First-principles data

## TiCdCl6, Hf at the Ti position in a sheet, 1 in 4
PBEsol results
a-axis length: 6.458 Å
separation of the outermost nuclei along the surface normal: 2.885 Å
mean dopant–neighbour distance over the 6 closest atoms: 2.454 Å
relative change in area per atom: 0.866 %

## Ti2Pt2GeSi (space group R3m), (11-20) surface, 8.3 Å film
PBEsol results
surface energy per unit area: 2.21 J/m²

## L12 Pt3Pd
PBE results
polycrystalline shear modulus in the Voigt-Reuss-Hill approximation: 59.63 GPa
isotropic Young's modulus in the Voigt–Reuss–Hill (VRH) scheme: 164.7 GPa
Γ-point frequency of the computational cell's topmost phonon branch: 196.4 cm^-1
alloy formation energy referenced to the Fm-3m phases of platinum and palladium: -26.03 meV per atom
Poisson's ratio (Voigt–Reuss–Hill average): 0.381
aggregate compressional wave velocity V_P: 4.085 km s⁻¹

## 4H-silicon carbide, P at the Si position (site 2 of 2), under +1.2% of biaxial strain in the (0001) plane, 1 in 16
PBE results
a-axis length: 3.131 Å
lattice parameter c: 10.08 Å
mean dopant–neighbour distance over the 4 closest atoms: 1.860 Å
ΔV_atom/V_atom: -0.501 %

## InLiCs2Cl6 (space group No. 166)
r2SCAN results
a-axis length: 7.336 Å
lattice parameter c: 36.29 Å
density: 3.536 g/cm³
average nearest-neighbor distance ⟨d_NN⟩: 2.762 Å
Cs–neighbour distance averaged over the 12 closest atoms: 3.696 Å
experiment: a = 7.318, c = 36.24 Å (diffraction)

## CdZnSSe (space group P3m1)
PBEsol results
calculated bandgap: 0.59 eV
experiment: Cd0.5Zn0.5S0.5Se0.5 (wurtzite, P63mc): band gap = 2.43 eV (film, 300 K, optical transmission)

## platinum ditelluride (space group No. 164), (11-20)-oriented surface, 10.1 Å film
PBEsol results
remark: doubtful
DOS within ~0.2 eV of E_F: 0.414 states/eV per atom

## zinc-blende aluminum phosphide (space group No. 216), (1 1 0)-oriented surface, 9.7 Å film
HSE06@PBE results
conduction band minimum below the vacuum level: 4.51 eV